trirutile-type Ta$_2$NiO$_6$ | DFT-r2SCAN | average volume per atom 11.3 Å3/atom [experiment: volume = 11.33 Å³/atom (diffraction)]
Pd$_2$Sc [Fd$\bar{3}$m] | DFT-HSE06 | average volume per atom 17.3 Å3/atom
CS$_{14}$ [R$\bar{3}$m], under 8 GPa pressure | HSE06+D3 | average volume per atom 19.2 Å3/atom [experiment: CS14 (R-3m) at ambient pressure: volume = 25.30 Å³/atom (diffraction)]
La [I4/mmm] | DFT-PBEsol | average volume per atom 34.0 Å3/atom [experiment: La (Fm-3m): volume = 37.30 Å³/atom (diffraction)]